DFT results

TaNbO<sub>5</sub> in Cm, monoclinic
functional: DFT-r2SCAN
remark: doubtful: it relaxed to a cell whose proportions differ from the given one's by over 8%
volume per atom: 17.3 A^3/atom

K2NaSbO4 in I-4
functional: MACE-MPA-0+D3(BJ) (machine-learned potential)
volume per atom: 18.3 A^3/atom

Hf2FeNi6 in C2/m
functional: MACE-MPA-0 (machine-learned potential)
volume per atom: 13.0 A^3/atom

SnGeCSi<sub>5</sub> in P222, orthorhombic
functional: DFT-PBEsol
volume per atom: 18.8 A^3/atom

Na<sub>2</sub>CrF<sub>4</sub> in P2<sub>1</sub>/c, monoclinic
functional: MACE-MPA-0 (machine-learned potential)
volume per atom: 13.8 A^3/atom
experiment: volume = 12.92 Å³/atom (diffraction)

SnGe<sub>2</sub>S<sub>3</sub> in P2<sub>1</sub>/m, monoclinic
functional: DFT-PBEsol
volume per atom: 21.9 A^3/atom

Ba4FeCuO4F4 in Cmmm
functional: DFT-r2SCAN
volume per atom: 16.3 A^3/atom

RbPt<sub>2</sub>S<sub>3</sub> in R-3m, rhombohedral
functional: DFT-r2SCAN
volume per atom: 24.5 A^3/atom

Sr2Cu in Pnma
functional: MACE-MPA-0 (machine-learned potential)
volume per atom: 39.0 A^3/atom

Cu<sub>4</sub>Ge<sub>2</sub>Se<sub>5</sub>S in P1, triclinic
functional: DFT-r2SCAN
volume per atom: 21.0 A^3/atom

V<sub>2</sub>Fe<sub>4</sub>Ni<sub>5</sub>Pt in I4mm, tetragonal
functional: SevenNet-0 (machine-learned potential)
volume per atom: 11.9 A^3/atom

Mg<sub>2</sub>LaZn<sub>4</sub> in I4/mmm, tetragonal
functional: optB88-vdW
volume per atom: 19.1 A^3/atom

Cu<sub>2</sub>SiS<sub>3</sub> in Cmc2<sub>1</sub>, orthorhombic
functional: PET-OMAD-S (machine-learned potential)
volume per atom: 17.0 A^3/atom

Mg2Pd4Pt2B in I4/mmm
functional: PET-OMat-S (machine-learned potential)
volume per atom: 14.9 A^3/atom

MgPdO<sub>3</sub> in R-3, rhombohedral
functional: TM
volume per atom: 10.5 A^3/atom

WCuAl in P3112
functional: PET-MAD-S 1.6 (machine-learned potential)
volume per atom: 14.1 A^3/atom

CaPt<sub>3</sub>Ga<sub>2</sub> in P6/mmm, hexagonal
functional: r2SCAN+SOC
volume per atom: 17.7 A^3/atom

InAl8 in I4/mmm
functional: DFT-PBEsol
volume per atom: 17.3 A^3/atom

Ti6CBi2 in I4/mmm
functional: DFT-PBEsol
volume per atom: 16.4 A^3/atom

Ag<sub>5</sub>Al<sub>2</sub> in R-3m, rhombohedral
functional: DFT-r2SCAN
volume per atom: 16.8 A^3/atom

Ti<sub>3</sub>Te<sub>2</sub>Se in C2/m, monoclinic
functional: rev-vdW-DF2
remark: doubtful: it relaxed to a cell whose proportions differ from the given one's by over 8%
volume per atom: 21.3 A^3/atom

Rb2NiBi2 in Cmcm
functional: DFT-r2SCAN
volume per atom: 36.1 A^3/atom

LaYAl<sub>2</sub>O<sub>6</sub> in Imm2, orthorhombic
functional: DFT-PBEsol
volume per atom: 10.5 A^3/atom

SrPdGa in P-62m, hexagonal
functional: DFT-HSE06
volume per atom: 22.6 A^3/atom